Calculated properties

Task: estimate the HSE result for V2MoTe6 [P-1] (remark: doubtful).
Answer: maximum site-projected spin moment 1.927 μ_B

Task: estimate the GGA-PBEsol result for GaCrB2O6 [R-3, no. 148] (+0.75% uniaxial strain along [0001]).
Answer: maximum site-projected spin moment 2.806 μ_B, MAE per atom (> 0 for easy axis) -0.008 meV per atom, magneto-crystalline anisotropy energy (MAE) per volume (positive values favour an easy axis) -0.148 MJ/m³, orbital moment of the most magnetic element -0.031 μ_B, E_strain 0.261 meV per atom and uniaxial normal stress (compression negative) 1.587 GPa

Q: What does mTASK give for FePO4 [I41/a, no. 88] (at 6 GPa)?
A: The maximum site-projected spin moment is 4.332 μ_B.
Experiment gives FePO4 (Pnma) an ordered moment of 4.15 μB (for Fe, at 2 K, by neutron diffraction, on a powder).

Task: estimate the GGA-PBEsol result for CmCl3 [P63/m] (+3.6% shear strain between [11-20] and [1-100]).
Answer: maximum site-projected spin moment 6.670 μ_B, E_strain 1.727 meV per atom and shear stress σs 0.635 GPa